orthorhombic NiGe; DFT-PBE; volume 13.9 Å³/atom; vs experimental value: volume 13.40 Å³/atom (diffraction)
InGaAsSb in No. 25; PET-OMat-S (machine-learned potential); volume 29.9 Å³/atom
γ-VH2; DFT (LDA); volume 5.9 Å³/atom; vs experimental value: volume 6.49 Å³/atom (diffraction)
hcp Fe in No. 194; DFT-PBEsol; volume 9.9 Å³/atom; vs experimental value: Fe (Im-3m): volume 11.76 Å³/atom (298 K, diffraction)
B20 NiSi; SevenNet-l3i5 (machine-learned potential); volume 11.5 Å³/atom; vs experimental value: NiSi (Pnma): volume 12.10 Å³/atom (diffraction)
Ga3PAs2 in No. 119; PET-OMAD-S (machine-learned potential); volume 21.8 Å³/atom
TaRuO4 in No. 47; DFT-PBEsol; volume 11.1 Å³/atom
Sc3AlN4 in No. 166; DFT-r2SCAN; volume 10.6 Å³/atom